{"formula": "α′-Ga2S3", "sg": "Cc", "xc": "GGA-PBEsol", "volume [Å³/atom]": 21, "lab value": "volume 21.34 Å³/atom (294 K, diffraction)"}